Calculated properties

1. SnS2, sheet, two layers, parallel, S over S: DFT-LDA interlayer binding energy of the bilayer 0.066 J m-2
2. HfVO4 (Cmmm), 1 + 1 superlattice: GGA-PBE magnetic moment 0.17 Bohr magnetons per atom
3. ordered Ta0.5Nb0.5O2F (#123), superlattice, 1/1 stacking: GGA-PBEsol calculated band gap Eg 1.19 eV
4. TiGeO4 (I-4m2), 1 + 1 superlattice: GGA-PBEsol cell volume per atom 11.1 Å^3/atom
5. Ag (Fm-3m): GGA-PBEsol crystallographic density Dx 10.78 g/cm3, average nearest-neighbor distance ⟨dNN⟩ 2.864 Å, cell parameter a 4.051 Å, average distance from Ag to its 12 nearest neighbors 2.864 Å [measured: density 10.5 g/cm³ (pure), a = 4.09 Å (fcc, in calcined multiphase oxide composite powder, XRD Rietveld refinement)]
6. Y2PtAuZn2 (#99), superlattice, 1/1 stacking: r2SCAN+rVV10 calculated band gap Eg 0.00 eV
7. SbAsSSeI2 (#4), superlattice, 2/2 stacking: PET-MAD-S 1.6+D3(BJ) (machine-learned potential) formation energy per atom -0.42 eV/atom
8. HgPbMg2Se4 (#156), superlattice, 1/1 stacking: GW (G0W0 from PBEsol) calculated band gap Eg 1.32 eV
9. Li2InSb (#123): MS2 density of states N(E) averaged over approximately EF ± 0.4 eV 0.294 states/eV per atom
10. ordered LiTa0.5Nb0.5O3 (#146): r2SCAN meta-GGA cell volume per atom 10.5 Å^3/atom
11. vanadium(IV) telluride, 2D form: rev-vdW-DF2 E_vac − E_CBM 5.13 eV
12. α-titanium: RPBE cell volume per atom 17.8 Å^3/atom [measured: volume 17.64 Å³/atom (diffraction)]
13. Si2SnGe (Pmm2), 2 + 2 superlattice: MACE-MPA-0 (machine-learned potential) cell volume per atom 24.7 Å^3/atom
14. zirconium(IV) telluride, 2D form: r2SCAN meta-GGA (remark: doubtful: it includes the strain energy of another functional's geometry) formation energy per atom -1.03 eV/atom
15. YBiO2Cl2 (#11), superlattice, 4/4 stacking: DFT-LDA calculated band gap Eg 3.26 eV
16. dibismuth triselenide, 2D form: PBE+D4 formation energy per atom -0.33 eV/atom
17. HfTaZr2Nb2N6 (P3m1), 1 + 1 superlattice: RPBE density of states N(E) averaged over approximately EF ± 0.4 eV 0.390 states/eV per atom
18. chromium diselenide, 2D form, 180°-twisted bilayer, Se-on-Se stacking: rVV10 cell parameter a 3.491 Å, average nearest-neighbor distance ⟨dNN⟩ 2.510 Å, out-of-plane distance between the outermost atoms 9.509 Å, distance between the centres of the two layers 6.508 Å
19. Cs2WBr3Cl3 (#166), superlattice, 2/2 stacking: MACE-MPA-0 (machine-learned potential) K0 6 GPa
20. NbS2, sheet, two layers, parallel, S over S: rVV10 work function φ 5.50 eV
21. ordered CdTe0.25S0.25Se0.5 (#8), superlattice, 1/1 stacking: PW91 calculated band gap Eg 0.00 eV
22. BiSbTe3, 2D form, bilayer, 180° twist, Te on top of Bi: HSE06@PBE (remark: doubtful) ionization energy 4.94 eV
23. molybdenum(IV) selenide, 2D form, bilayer, parallel stacking, Se over Se: HSE06@PBE E_vac − E_CBM 3.55 eV
24. Pb3CdSe4 (R-3m): GGA-PBEsol cell volume per atom 26.8 Å^3/atom
25. AlInGa2Sb4 (Pm), 1 + 1 superlattice: GGA-PBE (remark: doubtful: it includes the strain energy of another functional's geometry) formation energy per atom -0.12 eV/atom
26. HfZrTi2O8 (P2), 1 + 1 superlattice: r2SCAN meta-GGA calculated band gap Eg 3.33 eV
27. Ge2SbBiSe5, 2D form, bilayer, parallel stacking, Se over Se: HSE06 hybrid DFT E_vac − E_CBM 4.63 eV
28. KLaHf2O6 (#25): SevenNet-0+D3(BJ) (machine-learned potential) K0 152 GPa
29. ordered AlSe0.5S0.5, 2D form, bilayer, 180° twist, Se on top of S: r2SCAN+D3(BJ) E_vac − E_CBM 3.95 eV
30. MnNiSi (#194): GGA-PBEsol crystallographic density Dx 7.058 g/cm3, average nearest-neighbor distance ⟨dNN⟩ 2.345 Å, cell parameter a 3.907 Å, unit-cell parameter c 5.045 Å, average distance from Ni to its 11 nearest neighbors 2.483 Å [measured: a = 4.04, c = 5.38 Å (hexagonal Ni2In type, 1273 K)]
31. InS, sheet, two layers, turned 180°, S over a hollow: MACE-MPA-0+D3(BJ) (machine-learned potential) interlayer binding energy of the bilayer 0.300 J m-2
32. ordered In0.5Ga0.5Sb0.75As0.25 (#8), superlattice, 1/1 stacking: DFT-LDA cell volume per atom 29.2 Å^3/atom